Q: What does PET-OMAD-S (machine-learned potential) give for CuSrSeF (#129) (+2% axial strain in the [110] direction) (remark: without LO-TO splitting)?
A: The top zone-centre optical mode is 300 1/cm.

Task: estimate the SG4 result for WTi (#129) (remark: without LO-TO splitting).
Answer: top zone-centre optical mode 274 1/cm

Q: What does GGA-PBEsol give for Y2ZrIn2 (Immm) (remark: without LO-TO splitting)?
A: The top zone-centre optical mode is 187 1/cm.

Q: What does PET-OMat-S+D3(BJ) (machine-learned potential) give for ZrTeS₄ (#10) (shear strain of +5.4% between the [100] and [010] directions) (remark: without LO-TO splitting)?
A: The top zone-centre optical mode is 312 1/cm.

In experiments on SiO2 (P42/mnm), the highest zone-centre phonon is 967 cm⁻¹ (rutile (stishovite), Raman scattering).
Q: What does GGA-PBEsol give for stishovite (SiO₂) (#136) (remark: without LO-TO splitting)?
A: The top zone-centre optical mode is 927 1/cm.

Task: estimate the PET-OMAD-S (machine-learned potential) result for InAsO₄ (#65) (remark: without LO-TO splitting).
Answer: top zone-centre optical mode 758 1/cm

Task: estimate the r²SCAN result for Ta₃TiSi₂ (#42) (+1% (001) biaxial strain) (remark: without LO-TO splitting).
Answer: top zone-centre optical mode 423 1/cm

Task: estimate the MACE-MPA-0 (machine-learned potential) result for Cs6B2AsP3 (P1) (remark: without LO-TO splitting).
Answer: top zone-centre optical mode 1095 1/cm

Q: What does rigid-ion Morse (force field) give for Ca2MnO3 (P-3m1) (remark: without LO-TO splitting)?
A: The top zone-centre optical mode is 596 1/cm.

Task: estimate the GGA-PBEsol result for V₅S₄ (#87) (remark: without LO-TO splitting).
Answer: top zone-centre optical mode 430 1/cm

Task: estimate the GGA-PBEsol result for Pd5Ag3 (Cmmm) (+0.8% uniaxial strain along [010]) (remark: without LO-TO splitting).
Answer: top zone-centre optical mode 212 1/cm

Task: estimate the GGA-PBEsol result for Zn₂CdSe₃ (#156) (remark: without LO-TO splitting).
Answer: top zone-centre optical mode 237 1/cm

Task: estimate the GGA-PBEsol result for ZnPtGe₄N₄ (#132) (remark: without LO-TO splitting).
Answer: top zone-centre optical mode 1125 1/cm

Q: What does r2SCAN+rVV10 give for Sn4S2Se5Te (P3m1) (remark: without LO-TO splitting)?
A: The top zone-centre optical mode is 313 1/cm.

Q: What does PET-OMat-S (machine-learned potential) give for Zn₂BeHgS₄ (#160) (remark: without LO-TO splitting)?
A: The top zone-centre optical mode is 583 1/cm.

Task: estimate the r²SCAN result for Ru₂Gd (#227) (with the lattice vectors of GdFe₂) (remark: without LO-TO splitting).
Answer: top zone-centre optical mode 296 1/cm

Task: estimate the SOGGA result for HfSnK₂Se₄ (#10) (shear strain of +2.25% between the [100] and [010] directions) (remark: without LO-TO splitting).
Answer: top zone-centre optical mode 183 1/cm

Task: estimate the PET-OMAD-S (machine-learned potential) result for K2CdSiTe4 (I-42m) (remark: without LO-TO splitting).
Answer: top zone-centre optical mode 334 1/cm

Task: estimate the GGA-PBEsol result for HfIr3 (Pm-3m) (at 2 GPa) (remark: without LO-TO splitting).
Answer: top zone-centre optical mode 184 1/cm

Task: estimate the HSE result for GaNi₂CaSi (#107) (remark: without LO-TO splitting).
Answer: top zone-centre optical mode 366 1/cm

Q: What does GGA-PBEsol give for B₆AsP₃Sb₂ (#1) (remark: without LO-TO splitting)?
A: The top zone-centre optical mode is 776 1/cm.

Q: What does PET-OMat-S (machine-learned potential) give for SrCaAu2 (Amm2) (remark: without LO-TO splitting)?
A: The top zone-centre optical mode is 157 1/cm.

Task: estimate the rVV10 result for IrSF (#156) (remark: without LO-TO splitting).
Answer: top zone-centre optical mode 443 1/cm

Q: What does GGA-PBEsol give for Al₃NAs₂ (#119) (at p = 8 GPa) (remark: without LO-TO splitting)?
A: The top zone-centre optical mode is 559 1/cm.